First-principles data

With mBJ, we obtain for ZnGeTi₂O₆ (space group R3, rhombohedral) ((0001) in-plane biaxial strain of -3%, no out-of-plane cell relaxation) a calculated energy band gap of 1.22 eV.

Calculations on the Ag-Cu-Au-Sn compound Ag₂Cu₃AuSn₂ (space group Pm, monoclinic) (+0.5% equibiaxial strain in (001)) with LDA yield a calculated energy band gap of 0.00 eV.

Calculations on TaSbO₅ (space group I4mm, tetragonal) with LDA yield a calculated energy band gap of 1.96 eV.

Calculations on InCrO3 (space group R3c) (+1% biaxial strain in the (10-10) plane) with GGA-PBE yield a calculated energy band gap of 0.84 eV.

Calculations on magnesium gallium nitride (Mg₃GaN) (space group Pm3̄m, cubic) with LDA yield a calculated energy band gap of 0.00 eV.

Calculations on ordered GeS₀.₂₅Se₀.₇₅ (space group Pm, monoclinic) with r²SCAN yield a calculated energy band gap of 1.21 eV. Measurements on GeS0.25Se0.75 (alloy, Pnma) find a band gap of 1.27 eV (nanostructure, diffuse reflectance).

With PBE0, we obtain for O1-NiO₂ (-0.5% equibiaxial strain in (0001)) a calculated energy band gap of 3.02 eV.

With HSE06@PBE, we obtain for AlB2N3 (space group Imm2) (+2.25% shear strain between [010] and [001]) a calculated energy band gap of 4.43 eV.

Calculations on orthorhombic perovskite BaTiO₃ (-1.2% equibiaxial strain in (100)) with GW (G0W0 from PBEsol) yield a calculated energy band gap of 3.96 eV. Experimentally, unstrained BaTiO3 (P4mm) has a band gap of 3.1 eV (bulk).

With HSE, we obtain for lutetium yttrium scandium oxide (Lu₂YSc₃O₉) (space group P3m1, trigonal) (+1.5% equibiaxial strain in (0001)) a calculated energy band gap of 5.05 eV.

Calculations on As₄O₃S₃ (space group C2, monoclinic) with optB88-vdW yield a calculated energy band gap of 2.08 eV.

With HSE, we obtain for 2H-AlP a calculated energy band gap of 2.70 eV. As measured, AlP (zincblende, F-43m) has a band gap of 2.45 eV (298 K, indirect).

With AM05, we obtain for the Co-Cu-In compound CoCu₇In₄ (space group P3̄m1, trigonal) a calculated energy band gap of 0.00 eV.

Calculations on an isolated sheet of BiSbSe₃ with PBE0@PBE yield a calculated energy band gap of 1.64 eV.

Calculations on ordered Ga₀.₆Al₀.₄Sb (space group R3m, rhombohedral) ((0001) in-plane biaxial strain of +4.5%, no out-of-plane cell relaxation) with GGA-PBE yield a calculated energy band gap of 0.00 eV. In the lab, Ga0.6Al0.4Sb (alloy, F-43m) shows a band gap of 1.16 eV (300 K, cast ingot, p-type 8.6e17 to 2.8e18 cm-3, optical).

Calculations on clausthalite (PbSe) with RPBE yield a calculated energy band gap of 0.62 eV. As measured, it has a band gap of 0.26 eV (NaCl type, at L).

With r²SCAN, we obtain for scandium indium gallium oxide (Sc₂InGaO₆) (space group R3, rhombohedral) (under uniaxial strain of -1% in the [0001] direction) a calculated energy band gap of 3.97 eV.

With r2SCAN+rVV10, we obtain for ordered Sn₀.₃Ge₀.₄Si₀.₃ (space group R3m, rhombohedral) (under +3.6% shear between [11̄00] and [0001]) a calculated energy band gap of 0.00 eV.

Calculations on ordered ZnS₀.₅Se₀.₅ (space group P4̄m2, tetragonal) with GW (G0W0 from PBE) yield a calculated energy band gap of 2.65 eV.

Calculations on 6H-ZnSe (space group P63mc) (-1.5% uniaxial strain along [1-100]) with GGA-PBEsol yield a calculated energy band gap of 1.22 eV. In the lab, unstrained ZnSe (F-43m) shows a band gap of 2.6 eV (300 K).

Calculations on Ga₂Al₂SbAs₃ (space group P4̄m2, tetragonal) with GGA-PBEsol yield a calculated energy band gap of 0.66 eV.

Calculations on 1T-SnS₂ (-2.4% equibiaxial strain in (0001)) with HSE06@PBE yield a calculated energy band gap of 2.13 eV. Experiment gives unstrained SnS2 (P-3m1) a band gap of 2.28 eV (single crystal, XPS and inverse photoemission).

With GGA-PBEsol, we obtain for Cu3Se2 (space group P-421m) (+2.25% shear strain between [001] and [110]) a calculated energy band gap of 0.00 eV.

Calculations on ordered Mo₀.₅W₀.₅Te₂ (space group P6̄m2, hexagonal) with GGA-PBE yield a calculated energy band gap of 0.72 eV.